{"formula": "GaReNCl7", "sg": "Cm", "xc": "rev-vdW-DF2", "magnetization M [μB per atom]": 0.0}
{"formula": "orthorhombic Na2SnO2", "sg": "Pbca", "xc": "r2SCAN+rVV10", "crystal density [g cm⁻³]": 4.08, "energy relative to the most stable decomposition products [meV atom⁻¹]": 26, "cohesive energy [eV atom⁻¹]": 3.90}
{"formula": "rhombohedral Zr3B4C", "sg": "R-3m", "xc": "PBEsol, quasi-harmonic to first order", "average linear thermal expansion coefficient at 300 K (PBEsol) [ppm/°C]": 4.9, "average linear thermal expansion coefficient from 300 to 1000 K calculated with PBEsol [ppm/°C]": 6.5, "average Grüneisen parameter at 300 K (PBEsol)": 1.38, "(∂P/∂T)_V at 300 K from PBEsol [MPa/K]": 3.52}
{"formula": "CrB-type ScSi", "sg": "Cmcm", "xc": "r²SCAN", "mean absorption cross section per unit volume of a small sphere in water at wavelengths from 700 to 1350 nm [μm² per μm³]": 7.7, "mean absorption cross section per unit volume of a small sphere in water at wavelengths from 400 to 700 nm [μm² per μm³]": 12.8}
{"formula": "3R-AgFeO2", "xc": "r2SCANh", "r²SCANh bandgap E_g [eV]": 2.02, "r²SCANh direct–fundamental gap difference [eV]": 0.03, "experiment": "optical gap = 1.82 eV (3-layer polytype, powder, diffuse reflectance)"}
{"formula": "cubic Nb3Sb2Se5", "sg": "I-43m", "xc": "HSE", "ΔE_f [eV atom⁻¹]": -0.7}
{"formula": "tetragonal BaAg2As2", "sg": "I4/mmm", "xc": "r²SCAN", "a* − b*": -5}
{"formula": "Sc2TiN3", "sg": "P-3m1", "xc": "GGA-PBEsol", "crystal density [g cm⁻³]": 4.78, "electronic DOS g(E_F) [per eV per atom]": 0.21}